1. Pt3Al7 (Im-3m), under biaxial strain of -1% in the (110) plane: MEAM (force field) (remark: doubtful: the cells may differ in a second way, such as a distortion that only some of them made, so their differences needn't come from the stated change) mean atomic volume 18.0 Å^3/atom
2. Heusler Co2MnGa: r²SCAN magnetic moment 1.08 μ_B/atom; vs experimental value: saturation moment per atom 1.01 μB (cubic Heusler)
3. WMoSe2Te2 (P3m1): DFT-LDA calculated lowest direct band-gap energy E_dir 1.237 eV
4. AlScO3 (C2/m): r²SCAN electron band mass 1.38 m_e
5. Ga3P2As (P3m1): GGA-PBEsol mean atomic volume 20.9 Å^3/atom
6. Rb3HI2 (P4/mmm): PBE+D3(BJ) calculated lowest direct band-gap energy E_dir 3.324 eV
7. fluorite ZrO2, under 8 GPa pressure: GGA-PBE mean atomic volume 10.8 Å^3/atom; vs experimental value: ZrO2 (Fm-3m) at ambient pressure: volume 10.99 Å³/atom (diffraction)
8. CaLaTi2O6 (Fm-3m): GGA-PBE mass density 5.110 g cm⁻³, mean nearest-neighbour distance 2.122 Å, unit cell dimension a 7.840 Å, Ti-site bond length averaged over the 6 nearest neighbours 1.960 Å
9. CdI2, two-dimensional (2D) nanosheet: HSE calculated energy gap 3.51 eV
10. Sc2O2Se (I4/mmm): AM05 (remark: without LO-TO splitting) ω_max(Γ) 599 1/cm
11. Ga3Al2Sb4As (R3m): PET-OMAD-S (machine-learned potential) lowest zone-centre optic mode frequency (negative when imaginary) 33.37 1/cm
12. Ba2Hf7Se16 (R-3): GGA-PBEsol mass density 7.288 g cm⁻³, mean nearest-neighbour distance 2.694 Å, unit cell dimension a 8.217 Å, c-axis length 32.59 Å, avg. 1NN shell distance (Se site) 2.984 Å